Calculated properties

TiCo2Ta (P4/mmm), +2.4% shear strain between [001] and [110]
functional: GGA-PBEsol
near-Fermi-level density of states (DOS, window half-width ≈ 0.4 eV): 1.087 states/eV per atom
maximum site-projected spin moment: 0.828 μ_B
strain energy per atom: 1.757 meV per atom
shear stress: 1.742 GPa

tetragonal Cu3Co3Fe2 (P4mm), +3.6% equibiaxial strain in (001), other strain components zero
functional: GGA-PBE
net magnetization: 1.30 Bohr magnetons per atom

Nb3V3SnGe (Pmm2), -2.4% uniaxial strain along [010]
functional: PW91
computed band gap: 0.00 eV

CaCu5-type Co5Gd
functional: GGA-PBEsol
net magnetization: 2.30 Bohr magnetons per atom
measured: saturation moment per atom 0.217 μB (CaCu5 type, 1.4 K)

sellaite (magnesium difluoride), (001) in-plane biaxial strain of -3.6%
functional: GGA-PBEsol
volume per atom: 10.4 A^3/atom
measured: unstrained MgF2 (P42/mnm): volume 10.88 Å³/atom (diffraction)

orthorhombic bismuth antimonate (Cmmm), (001) in-plane biaxial strain of -1.6%
functional: GGA-PBEsol
lowest zone-center optical phonon frequency (negative if imaginary): 18.39 cm-1
relative permittivity εr (electronic contribution, averaged over directions): 6.424
long-wavelength index of refraction (isotropic average): 2.534

orthorhombic silicon(IV) sulfide, 4 GPa
functional: PBE+D3(BJ)
remark: without LO-TO splitting
ω_max(Γ): 629 cm-1
measured: SiS2 (bulk chain structure of edge-sharing tetrahedra, Ibam) at ambient pressure: highest zone-centre phonon 630 cm⁻¹ (Raman)

orthorhombic HfF2I2 (Cmmm)
functional: PET-OMAD-S+D3(BJ) (machine-learned potential)
volume per atom: 29.4 A^3/atom

rhombohedral WHfC2 (R-3m)
functional: PET-MAD-S 1.6 (machine-learned potential)
volume per atom: 11.2 A^3/atom

orthorhombic Al3PAsSb (Imm2)
functional: PET-OMAD-S+D3(BJ) (machine-learned potential)
bulk modulus B0: 71 GPa

trigonal CdSiNSb (P3m1), +1.5% axial strain in the [1-100] direction
functional: GGA-PBE
volume per atom: 21.9 A^3/atom

trigonal MoTaSnSe6 (P3m1)
functional: rev-vdW-DF2
volumetric mass density: 7.070 g cm⁻³
mean NN distance: 2.629 angstrom
unit-cell parameter a: 3.575 angstrom
cell parameter along the c axis: 18.45 angstrom
avg. NN distance at the Ta site (6 neighbors): 2.624 angstrom